DFT results

[HSE06+D3] NaCa₂NTe (space group Imma): magnetic moment = 0.0 μB/atom
[r2SCAN+rVV10] RaCu₂TiS₄ (space group Ama2): magnetic moment = 0.0 μB/atom
[DFT (r2SCAN)] manganese diboride (space group Pnma): magnetic moment = 0.3 μB/atom [experimental value: MnB2 (AlB2 type, P6/mmm): saturation moment per atom = 0.0833 μB (bulk magnetic measurements)]
[DFT (r2SCAN)] BaVO₂(AsO₄) (space group P2₁/c): magnetic moment = 0.0 μB/atom
[r2SCAN+rVV10] Pb5La2S8 (space group C2/m): magnetic moment = 0.0 μB/atom
[r2SCAN+rVV10] In₂GaAs₃ (space group P3m1): magnetic moment = 0.0 μB/atom
[DFT (r2SCAN)] LuPtPb (space group F-43m): magnetic moment = 0.0 μB/atom
[DFT (r2SCAN)] NiBi2 (space group P63/mmc): magnetic moment = 0.0 μB/atom
[hybrid DFT (HSE06)] barium zinc oxysulfide (space group Cmcm): magnetic moment = 0.0 μB/atom
[r2SCAN+rVV10] Se₁₆O₃₁ (space group P1): magnetic moment = 0.0 μB/atom
[DFT (r2SCAN)] FeNi₂ (space group I4/mmm): magnetic moment = 1.4 μB/atom [experimental value: FeNi2 (alloy, Fm-3m): saturation moment per atom = 1.444 μB (2 K, SQUID)]
[DFT (r2SCAN)] pyrite-type GeN₂: magnetic moment = 0.0 μB/atom
[rev-vdW-DF2] NdReBr (space group R3̄m) (remark: 4f moments left out): magnetic moment = 0.0 μB/atom
[r2SCAN+rVV10] KCa₄Hg₂GaC₁₆ (space group P3m1): magnetic moment = 0.0 μB/atom
[DFT-PBEsol] SnGe₂Si (space group I4̄2d): magnetic moment = 0.0 μB/atom
[DFT (r2SCAN)] YZnF₅ (space group C2/c): magnetic moment = 0.0 μB/atom
[r2SCAN+rVV10] YBiS₃ (space group P2₁3): magnetic moment = 0.0 μB/atom
[DFT (r2SCAN)] ScCu₄Au (space group F4̄3m): magnetic moment = 0.0 μB/atom
[DFT (r2SCAN)] BiSc₂ZrS₂ (space group P3̄m1): magnetic moment = 0.0 μB/atom
[r2SCAN+rVV10] Ca₃C₂₄F₂ (space group P6/mmm): magnetic moment = 0.0 μB/atom
[r2SCAN+rVV10] indium monochloride (space group I4̄2m): magnetic moment = 0.0 μB/atom
[DFT (r2SCAN)] BaLa₅Sb₆ (space group C2/m): magnetic moment = 0.0 μB/atom
[hybrid DFT (HSE06)] La₂GeTe (space group R3̄m): magnetic moment = 0.0 μB/atom
[r2SCAN+rVV10] NiIrSn₂ (space group Pnnm): magnetic moment = 0.0 μB/atom